DFT results

formula  symmetry  case  lab value  theory  remark  highest optical phonon frequency at Γ [cm-1]
intermetallic MoPd₂  Immm  -  -  PBEsol  without LO-TO splitting  218
alpha-V2O5  Pmmn  -1.5% biaxial strain in the (100) plane  unstrained V2O5 (layered V2O5 (PDF 41-1426), Pmmn): highest zone-centre phonon 996 cm⁻¹ (powder, operando Raman spectroscopy)  r2SCAN+D3(BJ)  without LO-TO splitting  1046
intermetallic Ti₂AgAl₃  R-3m  -  -  PBEsol  without LO-TO splitting  526
scandium indium sulfide ScInS₂  R-3m  -  -  PBEsol  without LO-TO splitting  316